Q: What does MACE-MPA-0 (machine-learned potential) give for FePtPdCu in F-43m?
A: The E_form is -0.14 eV/atom.

Task: estimate the r2SCAN result for AgCu2In5 in Cm (-0.8% biaxial strain in the (001) plane).
Answer: longest center-to-vertex distance in the Ag coordination polyhedron 3.137 Å and out-of-plane strain ε⊥ for the (001) orientation 1.299 %

Task: estimate the HSE06+D3(BJ) result for SnTeS4 in P2/m.
Answer: calculated minimum vertical band gap 1.693 eV

Q: What does vdW-DF2 give for ordered In0.5Ga0.5Se0.5Te0.5 in R3m?
A: The volume per atom is 34.5 Å3/atom.

Task: estimate the WC result for VFeCoNi in Pmmm (keeping the VFeCoAg lattice) (remark: doubtful).
Answer: net magnetization 0.46 Bohr magnetons per atom

Task: estimate the SevenNet-0 (machine-learned potential) result for HfMo2CrN4 in P3m1.
Answer: volume per atom 10.2 Å3/atom

Task: estimate the RPA@r2SCAN result for RhB2 in Pmmn.
Answer: E_form -0.05 eV/atom

Q: What does HSE06 give for lead manganese tungstate in C2/m (↑↑↓)?
A: The calculated energy gap is 2.09 eV.

Q: What does vdW-DF-cx give for TlGaF6 in R-3?
A: The volume per atom is 13.4 Å3/atom.

Q: What does r2SCAN give for Ba2PtO2F2 in I4/mmm (-3.6% biaxial strain in the (110) plane, other dimensions held)?
A: The mean density of states in a window of roughly ±0.2 eV centred on EF is 0.249 states/eV per atom and the ⟨σ∥⟩ (tension positive) is -8.912 GPa.

Q: What does PBEsol give for CaCu5-type YCo5 (+1.5% [11-20] uniaxial strain, lateral dimensions fixed)?
A: The net magnetization is 1.19 Bohr magnetons per atom.
Experiment gives unstrained YCo5 (P6/mmm) a saturation moment per atom of 1.283 μB (powder, 4.24 K, magnetization in fields up to 70 kOe).

Q: What does PBEsol give for Ca2LaPt2PdPb3 in Amm2?
A: The E_form is -0.74 eV/atom.

Task: estimate the SCAN result for CaZnCdWO6 in R3.
Answer: calculated minimum vertical band gap 3.392 eV

Task: estimate the rev-vdW-DF2 result for ReTe2 in P-6m2 (on the lattice of WTe2) (remark: doubtful).
Answer: maximum local spin moment 0.659 μ_B

Task: estimate the r2SCAN result for Zn3SnHg2S6 in P1 (-3.6% [100] uniaxial strain, lateral dimensions fixed).
Answer: calculated minimum vertical band gap 1.416 eV

Task: estimate the r2SCAN result for Y2NiAl4Ge2 in I4/mmm (remark: doubtful).
Answer: mean density of states in a window of roughly ±0.2 eV centred on EF 0.336 states/eV per atom